DFT results

compound	symmetry	system	method	result	experimental value
intermetallic V2Mn	I4/mmm	biaxially strained by -1.5% in the (110) plane	hybrid DFT (HSE06)	N(E) within ~0.2 eV of EF 0.370 states/eV per atom; mean Fermi velocity ⟨vF⟩ 5.834 10⁵ m/s; strain energy 7.327 meV/atom; ⟨σ∥⟩ (tension positive) -6.645 GPa	-
ZnCdC2N4	P2/m	-	PET-OMAD-S (machine-learned potential)	cell volume per atom 11.7 Å³ per atom	-
Ag2Al2Se2TeS	P1	-	DFT (r2SCAN)	highest Γ-point phonon frequency of the simulation cell 409.8 cm-1; ΔH_mix relative to AgAlSeTe (Cc) and AgAlSeS (Cc) 9.524 meV/atom	-
barium hafnium sulfide Ba2HfS4	I4/mmm	biaxially strained by -1.5% in the (001) plane	DFT (r2SCAN)	length of lattice vector a 4.873 Å; c lattice constant 15.93 Å; mass per unit volume 5.105 g/cm3; average nearest-neighbor distance 2.668 Å; minimum distance from Ba to its nearest neighbors 3.105 Å; largest Ba–ligand distance in the first coordination shell 3.458 Å	unstrained Ba2HfS4 (I4/mmm): a = 4.834, c = 15.842 Å (powder X-ray diffraction)